With DFT-PBEsol, we obtain for Au5AgCo (space group R3m, rhombohedral) (spins alternating (0001) planes) a density of states within about 0.4 eV of the Fermi energy of 0.575 states/eV per atom and a maximum local spin moment of 1.866 μB.

Calculations on ScSbTe3 (space group Cmc21, orthorhombic) with r2SCANh yield a theoretical band-gap energy of 1.17 eV.

With vdW-DF-C09, we obtain for Ni2CoFe (space group Pmm2, orthorhombic) (remark: doubtful: it includes the strain energy of another functional's geometry) an E_f of -0.06 eV atom⁻¹.

With DFT-HSE06, we obtain for Ag2BiNaCl6 (space group R3, rhombohedral) (at 6 GPa) a theoretical band-gap energy of 4.18 eV.

Calculations on GeSb4S7 (space group P-3m1, trigonal) with vdW-DF3-opt1 yield a cell volume per atom of 23.2 A^3/atom.

Calculations on reidite (ZrSiO4) with DFT-HSE06 yield a cell volume per atom of 9.8 A^3/atom. Experiment gives it a volume of 10.09 Å³/atom (diffraction).

With HISS, we obtain for MnTl2SiTe4 (space group I-42m, tetragonal) a theoretical band-gap energy of 1.20 eV.

With PET-OMat-S (machine-learned potential), we obtain for BaSi7P10 (space group P1, triclinic) (+1.6% biaxial strain in the (001) plane) a cell volume per atom of 21.3 A^3/atom.

With HSE06+D3, we obtain for C34H44 (space group P-1, triclinic) (at 4.5 GPa) a conduction-band effective mass of 1.91 mₑ.

With PET-MAD-S 1.6 (machine-learned potential), we obtain for InNaPH (space group P63mc, hexagonal) an arithmetic mean of the Voigt and Reuss shear moduli of 22.40 GPa, an isotropic Young's modulus in the Voigt–Reuss–Hill (VRH) scheme of 54.62 GPa, a stiffness matrix element C11 of 89.92 GPa, a stiffness matrix element C12 of 26.18 GPa, a stiffness matrix element C13 of 16.48 GPa and a stiffness matrix element C33 of 32.56 GPa.

With DFT-r2SCAN, we obtain for Bi2CaNa4 (space group R-3m, rhombohedral) (remark: doubtful: it includes the strain energy of another functional's geometry) an E_f of -0.61 eV atom⁻¹.

Calculations on LaScAl2O6 (space group Imm2) (-0.8% biaxial strain in the (001) plane) with DFT-PBEsol yield a directionally averaged hole effective mass (harmonic mean) of 1.056 mₑ, an energy relative to the unstrained structure of 1.734 meV atom⁻¹ and a mean biaxial stress (tension positive) of -3.107 GPa.